With mTASK, we obtain for Ba3PbO4 in Amm2, #38 a median optical transition energy of 9.306 eV.
With SCAN, we obtain for KGaBr6 in P1, #1 (remark: doubtful: it includes the strain energy of another functional's geometry) a formation energy of -1.13 eV/atom.
With rev-vdW-DF2, we obtain for MgTi4N5 in Immm, #71 a calculated band-gap energy of 0.00 eV.
Calculations on Au2Co2TeO6 in C2/m, #12 (fixed Ag2Co2TeO6 cell) with DFT-PBEsol yield a DOS near E_F (about ±0.4 eV) of 0.589 states/eV per atom, a degree of spin polarisation around E_F of -56.47 % and a largest local magnetic moment (spin contribution) of 2.499 Bohr magnetons.
With HSE06+D3(BJ), we obtain for CN6O in Pnma, #62 (at 4 GPa) a calculated band-gap energy of 4.57 eV.
With DFT (LDA), we obtain for InGa4AlN6 in P3, #143 (under uniaxial strain of -0.5% in the [0001] direction) a volume per atom of 11.8 Å³ per atom.
With DFT (r2SCAN), we obtain for Bi2WO6 in Aea2, #41 (under biaxial strain of -1.5% in the (001) plane) a directionally averaged hole effective mass (harmonic mean) of 4.050 m0, an E_strain of 3.795 meV atom⁻¹ and a mean in-plane stress σ_∥ (positive = tensile) of -2.970 GPa.
With DFT-PBEsol, we obtain for Pb2Sn3HgTe6 in C2/m, #12 a formation energy of -0.26 eV/atom.
Calculations on Rh3Cu2Ag2 in Amm2, #38 with PET-OMat-S (machine-learned potential) yield a volume per atom of 14.6 Å³ per atom.
Calculations on Cd4BeS5 in I-4m2, #119 with DFT-PBEsol yield a volume per atom of 22.4 Å³ per atom.
With DFT (r2SCAN), we obtain for Sc4O3 in I4/mmm, #139 a formation energy of -2.71 eV/atom.
With DFT-PBEsol, we obtain for NbC in F-43m, #216 a DOS near E_F (about ±0.2 eV) of 0.493 states/eV per atom, an avg. Fermi velocity v_F of 5.429 10⁵ m/s, a G_H of 67.51 GPa, a Hill Young's modulus E_H of 183.7 GPa, an E − E_rocksalt of 668.0 meV atom⁻¹ and a Poisson's ratio (Voigt–Reuss–Hill average) of 0.360. When NbC (Fm-3m) is measured, the shear modulus is 198 GPa (room-temperature experiment of Brown et al. 1966) and the Young's modulus is 580 GPa. When NbC (fcc, Fm-3m) is measured, the Poisson's ratio is 0.21.
With TASK, we obtain for Pb2ZrSnO6 in P4/mmm, #123 an electron effective mass m* of 0.33 m0.
With LAK, we obtain for Mg2SnS4 in Fd-3m a volume per atom of 21.5 Å³ per atom.
With r2SCAN+SOC, we obtain for NbMo5N3 in P3m1 a DOS near E_F (about ±0.2 eV) of 0.519 states/eV per atom.
Calculations on MgCuP in P4/nmm with PET-OMat-S (machine-learned potential) yield an elastic modulus C44 of 53.81 GPa, a Poisson's ratio (Voigt–Reuss–Hill average) of 0.289, a polycrystalline longitudinal sound velocity of 5.952 km/s, an isotropic aggregate V_S of 3.243 km/s and a θ_D^el of 434.8 K.